{"compound": "Sr2TiSnO6", "space_group": "P4/mmm", "method": "vdW-DF-C09", "mean atomic volume [Å3/atom]": 12.8}
{"compound": "TiCo", "space_group": "P4/mmm", "method": "RPBE", "mean atomic volume [Å3/atom]": 13.7}
{"compound": "Sr2ScTaO6", "space_group": "P4/mmm", "method": "MACE-MPA-0 (machine-learned potential)", "mean atomic volume [Å3/atom]": 13.7}
{"compound": "SrPbHfTiO6", "space_group": "I-4", "method": "DFT (PBEsol)", "mean atomic volume [Å3/atom]": 12.7}
{"compound": "ZrCrN2", "space_group": "P-6m2", "method": "MACE-MPA-0 (machine-learned potential)", "mean atomic volume [Å3/atom]": 10.3}
{"compound": "BaSrTiSnO6", "space_group": "I-4", "method": "PET-OMat-S (machine-learned potential)", "mean atomic volume [Å3/atom]": 13.5}
{"compound": "MnFeNi", "space_group": "I4mm", "method": "PET-OMat-S (machine-learned potential)", "remark": "not the ground state", "mean atomic volume [Å3/atom]": 11.3}
{"compound": "AuIn", "space_group": "Pm", "method": "PET-MAD-S 1.6 (machine-learned potential)", "mean atomic volume [Å3/atom]": 21.9}
{"compound": "InAlO3", "space_group": "R3c", "method": "DFT-LDA", "mean atomic volume [Å3/atom]": 10.0}
{"compound": "VSe2 (vanadium diselenide)", "space_group": "P-3m1", "method": "PBE+D3(BJ)", "remark": "not the ground state", "mean atomic volume [Å3/atom]": 18.8}
{"compound": "HfGeSi4N8", "space_group": "Pm", "method": "DFT-LDA", "mean atomic volume [Å3/atom]": 11.5}
{"compound": "ordered InAs0.5P0.5", "space_group": "P-4m2", "method": "PBE+D3(BJ)", "mean atomic volume [Å3/atom]": 27.2}
{"compound": "alpha-aluminum", "experiment": "volume = 16.60 Å³/atom (diffraction)", "method": "SevenNet-l3i5 (machine-learned potential)", "mean atomic volume [Å3/atom]": 16.5}
{"compound": "CaCrO4 (calcium chromate)", "space_group": "I4_1/amd", "experiment": "volume = 13.89 Å³/atom (diffraction)", "method": "MACE-MPA-0 (machine-learned potential)", "mean atomic volume [Å3/atom]": 14.4}
{"compound": "CdCl2-type cadmium(II) bromide", "space_group": "R-3m", "method": "r2SCAN+D3(BJ)", "mean atomic volume [Å3/atom]": 29.0}
{"compound": "GdScO3", "space_group": "Pnma", "experiment": "volume = 12.47 Å³/atom (diffraction)", "method": "SevenNet-l3i5 (machine-learned potential)", "mean atomic volume [Å3/atom]": 12.8}
{"compound": "In2Te5", "space_group": "I4/m", "experiment": "In2Te5 (C2/c): volume = 35.19 Å³/atom (diffraction)", "method": "DFT (PBEsol)", "mean atomic volume [Å3/atom]": 33.2}
{"compound": "BaPtSi3", "space_group": "I4mm", "method": "MACE-MPA-0 (machine-learned potential)", "mean atomic volume [Å3/atom]": 20.0}
{"compound": "BaSrSi4", "space_group": "C2221", "method": "r2SCAN+rVV10", "mean atomic volume [Å3/atom]": 24.2}
{"compound": "BaSrScTaO6", "space_group": "F-43m", "method": "DFT (PBEsol)", "mean atomic volume [Å3/atom]": 13.5}
{"compound": "LiCu3", "space_group": "I4/mmm", "method": "PET-MAD-S 1.6 (machine-learned potential)", "mean atomic volume [Å3/atom]": 11.5}
{"compound": "HfBr4", "space_group": "P2/c", "method": "PET-OMAD-S+D3(BJ) (machine-learned potential)", "mean atomic volume [Å3/atom]": 29.3}
{"compound": "Hf3Ge2", "space_group": "P4/mbm", "method": "PET-OMAD-S (machine-learned potential)", "mean atomic volume [Å3/atom]": 18.4}
{"compound": "B2Nb2S7O", "space_group": "Cm", "method": "MACE-MPA-0 (machine-learned potential)", "mean atomic volume [Å3/atom]": 17.6}
{"compound": "ordered BiSb3Se0.5S5.5", "space_group": "Pm", "method": "rev-vdW-DF2", "mean atomic volume [Å3/atom]": 25.0}
{"compound": "InBr (indium(I) bromide)", "space_group": "Cmcm", "experiment": "volume = 32.67 Å³/atom (diffraction)", "method": "PET-OMAD-S (machine-learned potential)", "mean atomic volume [Å3/atom]": 30.4}
{"compound": "ordered InP0.5Sb0.5", "space_group": "P3m1", "method": "DFT (PBE)", "mean atomic volume [Å3/atom]": 31.3}
{"compound": "ordered P2Se0.5S2.5", "space_group": "Cm", "method": "PBE+D3(BJ)", "mean atomic volume [Å3/atom]": 19.1}
{"compound": "Ba6N2BiAs", "space_group": "Fm-3m", "method": "PET-MAD-S 1.6+D3(BJ) (machine-learned potential)", "mean atomic volume [Å3/atom]": 31.8}
{"compound": "CsSbO2", "space_group": "C2/c", "method": "MACE-MPA-0 (machine-learned potential)", "mean atomic volume [Å3/atom]": 25.0}
{"compound": "InMo3", "space_group": "Fm-3m", "method": "PET-MAD-S 1.6 (machine-learned potential)", "mean atomic volume [Å3/atom]": 16.7}
{"compound": "Ge4O2SeTe", "space_group": "Pm", "method": "optB86b-vdW", "mean atomic volume [Å3/atom]": 21.0}